DFT results

- ordered BaZr0.5Ti0.5O3 (P4mm): SevenNet-0 (machine-learned potential) volume 14.5 Å³/atom
- ZnCu2Ni (P4/mmm): PET-OMAD-S (machine-learned potential) volume 11.4 Å³/atom; vs experimental value: volume 12.01 Å³/atom (diffraction)